First-principles data

Crystal, Space group, Case, Method, Remark, Result, experiment
ScSbSe3, R3m, -, rev-vdW-DF2, -, D_calc 5.27 g/cm^3; formation energy with respect to competing phases 28 meV per atom, -
cubic Laves phase NdIr2, -, -, PBEsol, -, E_form -0.67 eV/atom, "formation enthalpy -202.8 kJ/mol, or -0.7006 eV/atom (powder, direct synthesis calorimetry)"
RbYZnS3, Cmcm, -, r2SCAN+rVV10, -, magnetic moment 0.00 μB/atom, -
ZrTi5N6(131), "C2/m, #12", -, "PET-MAD, on structures that it relaxed and DFT didn't", "on (131), O next to Zr, H to N", machine-learned force field (MLFF) energy of side-by-side H2O dissociation products at MLFF-optimized geometries -0.86 eV, -
hexagonal FeInO3, -, -, r2SCAN+U, -, bulk elastic modulus 188 GPa, -
Sr7ScRh8Te8O48, C2, -, r2SCAN, -, atomic volume 13.7 Å^3/atom, -
Sn2GeO6, P42/mnm, -, r2SCAN, -, D_calc 6.74 g/cm^3; formation energy with respect to competing phases 28 meV per atom; cohesive energy of the solid 4.87 eV/atom, -
LaPt5Ge2, Immm, (103) surface, r2SCAN, -, surface formation energy 1.13 J/m², -
HfVO4, P2/c, -, r2SCANh, -, calculated direct gap Eg^dir 2.16 eV; D_calc 7.97 g/cm^3; formation energy with respect to competing phases 9 meV per atom, -
CaPd2As2, "I4/mmm, #139", compare: mixture, LDA against the same mixture relaxed again, -, energy above the competing phase assemblage in the local-density approximation 12 meV per atom, -
K2CuTaSe4, "Fddd, #70", -, r2SCAN, -, D_calc 4.49 g/cm^3; formation energy with respect to competing phases -9 meV per atom; cohesive energy of the solid 4.07 eV/atom, -
Fe7Ni5, "P4/mmm, #123", -, r2SCAN, -, shear modulus μ 37 GPa; Young's modulus E 103 GPa, -
ordered Sn0.5Ge0.5Se, "Pmc2_1, #26", -, "the RPA on parting layers (on PBEsol's orbitals, with r2SCAN+rVV10's spacing and relaxation)", -, E_exf (RPA) 31.7 meV/Å^2, -
cristobalite-type PON(101), "I2_12_12_1, #24", -, r2SCAN, may be polar, surface formation energy 2.02 J/m², -
cubic perovskite SrSnO3, -, -, r2SCAN+rVV10, -, D_calc 6.36 g/cm^3; cohesive energy of the solid 5.32 eV/atom, "SrSnO3 (perovskite, Pnma): density 6.434 g/cm³ (from unit-cell volume)"
MnSn7O16, "R-3, #148", -, r2SCANh, -, atomic volume 10.6 Å^3/atom, -
cubic ZrW2O8, "P2_13, #198", -, r2SCAN, -, D_calc 4.99 g/cm^3; formation energy with respect to competing phases 47 meV per atom; cohesive energy of the solid 6.69 eV/atom, "density 5.0345 g/cm³ (cubic, ordered, 0.3 K)"
Ag2ZnSiTe4, "I-42m, #121", -, HSE06, -, calculated direct gap Eg^dir 0.95 eV, -
Pt9Cu3B5, "P-62m, #189", -, r2SCAN, -, magnetic moment 0.00 μB/atom, -
Ca3Mg2Cu2P4, "P-3m1, #164", interstitial Al atom (Al_i), "the study of a defect (r2SCAN, against HSE06's band edges)", -, "defect formation energy at mid-gap under the most favorable growth conditions 3.91 eV; ΔEf of the interstitial (EF at mid-gap, μ of the pure element) 3.49 eV", -
Sm2NiMnO6, "P2_1/c, #14", -, r2SCAN, -, shear modulus μ 87 GPa; Young's modulus E 225 GPa, -
Ac5Rh2O12, "C2/m, #12", -, r2SCAN, the magnetic order is undecided, magnetic moment 0.16 μB/atom, -
BaPb2(SO4)3, P1, -, r2SCAN, -, atomic volume 13.7 Å^3/atom, -
MnCuAl2, "P4/mmm, #123", -, r2SCAN, -, "root mean square Fermi velocity 6.01 10⁵ m/s; plasma frequency along the a axis 4.71 eV; plasma energy along the b direction 4.71 eV; ωp,c 4.46 eV", -